[r²SCAN+rVV10] LaThN2Br (I4mm, no. 107): average volume per atom = 22 A^3/atom
[r²SCAN+rVV10] Sr3Hg6Cd5Te2 (strontium mercury cadmium telluride) (R-3m, no. 166): average volume per atom = 27 A^3/atom
[r²SCAN+rVV10] Cs4BaI6 (cesium barium iodide) (P4/mmm, no. 123): average volume per atom = 47 A^3/atom
[r2SCAN meta-GGA] NiSi5P4 (I-4, no. 82): average volume per atom = 18 A^3/atom
[r²SCAN+rVV10] beta-TeI: average volume per atom = 39 A^3/atom; vs expt.: volume 37.97 Å³/atom (diffraction)
[r2SCAN meta-GGA] ThVN3 (thorium vanadium nitride) (R3c, no. 161): average volume per atom = 12 A^3/atom
[r²SCAN+rVV10] NH3OF4 (P1, no. 1): average volume per atom = 10 A^3/atom
[r²SCAN+U+rVV10] CrOCl (Pmmn, no. 59): average volume per atom = 16 A^3/atom